DFT results

At the MVS level, BAl₂P₂As in P3m1 shows an electron effective mass of 0.20 mₑ. According to PET-OMat-S (machine-learned potential), Li₂K₂SSe in P4mm has a lowest optical phonon frequency at Γ (imaginary shown as negative) of 96.32 cm^-1, an average κL at 300 K of 1.945 W m-1 K-1, a phonon thermal conductivity κph in the plane normal to c at 300 K of 2.338 W m-1 K-1, a lattice contribution to the c-axis thermal conductivity at 300 K of 1.159 W m-1 K-1 and a directionally averaged lattice thermal conductivity at 300 K without isotope scattering of 1.969 W m-1 K-1. At the PBEsol level, GaMo₂C in P6̄m2 shows a formation enthalpy of -0.13 eV/atom. At the r2SCAN+D3(BJ)-ATM level, NbLaBa₂O₆ in C2/m shows an orientationally averaged electronic relative permittivity εr,∞ of 4.494 and a directionally averaged long-wavelength refractive index of 2.120. At the WC level, Al₇Ti in P2/m (remark: doubtful) shows a near-Fermi-level density of states (DOS, window half-width ≈ 0.2 eV) of 0.513 states/eV per atom. At the WC level, Zn₅AlV₂ in C222 shows a near-Fermi-level density of states (DOS, window half-width ≈ 0.2 eV) of 0.529 states/eV per atom, an electron spin polarization in an energy window around EF of -53.68 % and a largest on-site spin moment of 2.153 Bohr magnetons. According to r2SCAN, Pd₃ZnY₂ in R3̄m has a volume per atom of 18.6 Å³/atom. According to PBEsol, ordered Rb₂S₀.₅Se₀.₅ in P4/mmm (remark: without LO-TO splitting) has a highest Γ-point phonon frequency of 157 cm^-1. At the HSE06 level, PtBaTe in P6̄m2 (remark: doubtful: it includes the strain energy of another functional's geometry) shows a formation enthalpy of -1.35 eV/atom. According to SevenNet-l3i5 (machine-learned potential), RbCO₃ in R3̄c has a K0 of 18 GPa. At the PBEsol level, RuSrBa₂O₆ in I4/m (remark: not the ground state) shows an elastic stiffness c44 of -113.5 GPa and a largest on-site spin moment of 1.054 Bohr magnetons. At the r2SCAN level, InCs₃P₂ in Ibam shows a density of 4.152 g/cm3, a mean nearest-neighbor separation of 3.086 Å, a lattice parameter a of 8.328 Å, a b-axis lattice constant of 15.61 Å, a lattice parameter c of 7.084 Å and a d_avg (Cs site to first-shell neighbours) of 3.778 Å. According to HSE06, Pb₃FeSeTe₃ in R3m (remark: not the ground state; doubtful: the run may have ended in a false, metastable or unconverged electronic or spin state) has a theoretical energy band gap of 0.00 eV. According to r2SCAN, Ga₂CuMg₆ in P6̄2m has a volume per atom of 18.9 Å³/atom. At the r2SCAN level, Al₆P₅As in P4̄m2 shows a lowest optical phonon frequency at Γ (imaginary shown as negative) of 83.46 cm^-1, an average κL at 300 K of 55.95 W m-1 K-1, a phonon thermal conductivity κph in the plane normal to c at 300 K of 65.44 W m-1 K-1, a lattice contribution to the c-axis thermal conductivity at 300 K of 36.96 W m-1 K-1 and a directionally averaged lattice thermal conductivity at 300 K without isotope scattering of 55.95 W m-1 K-1. At the r2SCAN level, SrScZn2Ga2 in P-3m1 shows a phonon contribution to the basal-plane electrical resistivity at 300 K of 21.45 uOhm cm, a c-axis ρe-ph at 300 K of 46.41 uOhm cm, an electron-phonon interaction constant lambda of 0.345 and an electron mean free path λ (300 K) of 8.639 nm. At the optPBE-vdW level, CuScMg in I4mm shows a ΘD (elastic) of 367.9 K. At the B3LYP level, TlTeH in P1̄ (+1.6% biaxial strain in the (100) plane) (remark: doubtful: the step to a band edge, which was taken from another method's bands, may not hold here) shows a theoretical energy band gap of 0.75 eV. At the r2SCAN level, InPdO₂ in P6₃/mmc shows a volume per atom of 14.0 Å³/atom. At the SevenNet-l3i5 (machine-learned potential) level, Hf₂SnSiO₈ in Immm shows a formation enthalpy of -2.75 eV/atom. At the HSE06 level, Al₂In₂PAs₃ in R3m shows a lowest optical phonon frequency at Γ (imaginary shown as negative) of 46.39 cm^-1. According to rVV10, HfTiSSe₃ in P3m1 (at 1.5 GPa) has a volume per atom of 22.6 Å³/atom. According to PBEsol, zinc-blende GaN in F-43m (-3% biaxial strain in the (110) plane) has an E(ε) − E(0) of 26.70 meV/atom and a mean biaxial stress (tension positive) of -12.67 GPa. When LaSeF (P4/nmm) is measured, the band gap is 2.3 eV (powder, diffuse reflectance). According to SCAN0, PbFCl-type LaSeF in P4/nmm has a theoretical lowest direct bandgap of 2.968 eV. According to r2SCAN, CdSiPAs in I2₁2₁2₁ has a volume per atom of 22.5 Å³/atom. At the rev-vdW-DF2 level, Ca2ZnAl3 in R-3m shows a volume per atom of 20.9 Å³/atom. According to PET-OMat-S (machine-learned potential), Ag₂Nb₃ in Fmmm has a volume per atom of 18.1 Å³/atom. At the MACE-MPA-0 (machine-learned potential) level, InSbSe2 in P4/mmm shows a formation enthalpy of -0.25 eV/atom. At the PET-OMat-S (machine-learned potential) level, GaAl₂Pt₉ in P3̄m1 shows a volume per atom of 15.1 Å³/atom. According to rVV10+SOC, Cu₄FeS₄ in I4̄2m has a near-Fermi-level density of states (DOS, window half-width ≈ 0.2 eV) of 0.357 states/eV per atom, a largest on-site spin moment of 2.936 Bohr magnetons and a maximum absolute m_orb over all atomic sites of 0.017 Bohr magnetons. Measurements on unstrained GeO2 (rutile, P42/mnm) find a band gap of 4.68 eV (10 K, optical absorption). At the GW (G₀W₀@HSE06) level, rutile GeO2 in P42/mnm (+2% uniaxial strain along [001], other dimensions held) shows a theoretical energy band gap of 4.29 eV. At the PBEsol+DMFT level, SnRu₂Mn in R3̄m (on the lattice of MnRu2Ga) shows a maximum dynamically screened moment of a d shell in the paramagnetic state of 3.125 Bohr magnetons and a largest instantaneous d-shell moment m_inst of 3.375 Bohr magnetons.